Simulation summary

Sn6SiS8 in F-43m, cubic by HSE03 → computed band gap 2.27 eV
GeSiO4 in I41md, -1% uniaxial strain along [110] by evGW@r2SCAN → computed band gap 6.76 eV
CaCu4As2 in R-3m, rhombohedral by optB88-vdW → computed band gap 0.00 eV
W7Ru in C2/m by r2SCAN+SOC → computed band gap 0.00 eV
BaMgPO4F in C2/c by PBEsol0 → computed band gap 7.77 eV
Li2LaBiTe4 in P2/m, monoclinic by HSE → computed band gap 1.60 eV
NbCo2Zn in Fm-3m, +1.2% biaxial strain in the (001) plane by HSE → computed band gap 0.00 eV
HfZr2NbN4 in P3m1, trigonal by r²SCAN → computed band gap 0.00 eV
Rh2Ge in P-62m, hexagonal, using the Pd2Ge cell parameters by r²SCAN → computed band gap 0.00 eV
ordered Ga0.25Al0.75N in P-43m, cubic, biaxial ε_∥ = +1.5%, (001) plane by LDA → computed band gap 3.19 eV [lab value: Ga0.25Al0.75N (alloy, wurtzite, P63mc): band gap = 5.25 eV (film, 300 K, deep-UV photoluminescence)]
ordered Nb2Te0.5S0.5 in Imma, orthorhombic by HSE06+D3(BJ) → computed band gap 0.00 eV
MgYPt4 in F-43m, cubic by HSE → computed band gap 0.00 eV
SrLaGa4 in I-4m2, tetragonal, using the SrLaSi4 cell parameters by HSE → computed band gap 0.00 eV
Mo3N2 in R-3m, rhombohedral by r²SCAN → computed band gap 0.00 eV
Hf3BN2 in Immm, orthorhombic, biaxial ε_∥ = -1.5%, (001) plane by HSE03 → computed band gap 0.00 eV
SrMg3Ge2 in Pn-3m by HSE → computed band gap 0.51 eV